DFT results

Mn₃SiTe₄ (space group I-42m) by PET-OMat-S (machine-learned potential) (remark: not the ground state; without LO-TO splitting) => top optical phonon 251 cm⁻¹
CrNbCN (space group C2/m) by MACE-MPA-0 (machine-learned potential) (remark: without LO-TO splitting) => top optical phonon 518 cm⁻¹
orthorhombic barium titanium oxide by DFT-r2SCAN (remark: without LO-TO splitting) => top optical phonon 545 cm⁻¹ [measured: highest zone-centre phonon = 532 cm⁻¹ (Raman scattering)]
ordered Mg₀.₅Cd₀.₅In₂Se₄ (space group R3m) by PET-OMat-S (machine-learned potential) (remark: without LO-TO splitting) => top optical phonon 251 cm⁻¹